| formula | space group | case | functional | remark | result | experimental value |
|---|---|---|---|---|---|---|
| TaPd | P4/nmm, No. 129 | -1.5% biaxial strain in the (001) plane | DFT-r2SCAN | without LO-TO splitting | highest phonon wavenumber at q = 0 (without LO–TO splitting) 204 cm^-1 | - |
| BePbSb2 | I-42d, No. 122 | - | DFT-HSE06 | - | density of electronic states g(E) within roughly 0.2 eV on either side of the Fermi level 0.036 states/eV per atom | - |
| HfTiFe4 | F-43m, No. 216 | - | DFT-r2SCAN | doubtful | ΔEf -0.2 eV per atom | - |
| YWN3 | R3c, No. 161 | -2% uniaxial strain along [11-20] | rev-vdW-DF2 | - | mean atomic volume 12 Å³ per atom | - |
| IrCoNi2Si2 | P4mm | on the lattice of IrPdNi2Si2 | DFT-PBEsol | - | theoretical bandgap 0.0 eV | - |
| Ba2Fe2Rh2SbAs3 | C2, No. 5 | - | DFT-PBEsol | - | ΔEf -0.6 eV per atom | - |
| SrPbHf2O6 | Imm2, No. 44 | - | PET-OMAD-S (machine-learned potential) | without LO-TO splitting | highest phonon wavenumber at q = 0 (without LO–TO splitting) 790 cm^-1 | - |
| LuAgOS | Cmme, No. 67 | - | DFT-HSE06 | - | electron effective mass m* 0.75 m₀ | - |
| NaMg2AlS4 | I-42m | -1.2% biaxial strain in the (100) plane | DFT-HSE06 | - | theoretical direct band gap 4.559 eV | - |
| hexagonal La2O3 | P-3m1 | +2.4% biaxial strain in the (10-10) plane, other dimensions held | DFT-r2SCAN | - | theoretical bandgap 4.2 eV | unstrained La2O3 (P-3m1): band gap = 5.4 eV (single crystal, optical absorption edge) |
| Ti2RhPtGa2 | P-6m2, No. 187 | +0.8% biaxial strain in the (0001) plane | BLYP | - | mean atomic volume 16 Å³ per atom | - |
| DyYV2O8 | I-4m2, No. 119 | - | SOGGA | - | largest atomic spin magnetic moment 4.853 μ_B; mixing energy relative to YVO4 and DyVO4 in the I41/amd structure -0.914 meV per atom | - |
| zinc orthotitanate | Imma, No. 74 | - | SevenNet-l3i5+D3(BJ) (machine-learned potential) | - | ΔEf -2.1 eV per atom | Zn2TiO4 (alloy, Fd-3m): formation enthalpy = -1652 kJ/mol (298.15 K, critical compilation of thermochemical measurements) |
| Sc4Se3SCl4 | Fmm2, No. 42 | +1% biaxial strain in the (001) plane | HSE06+D3(BJ) | - | lowest optical phonon frequency at Γ (imaginary shown as negative) 83.11 cm^-1 | - |
| HfPd2P2 | P-3m1, No. 164 | - | r²SCAN+rVV10 | - | mean atomic volume 16 Å³ per atom | - |
| LiAg3O2 | Amm2, No. 38 | - | DFT-r2SCAN | - | mean atomic volume 14 Å³ per atom | LiAg3O2 (Ibam): volume = 14.10 Å³/atom (diffraction) |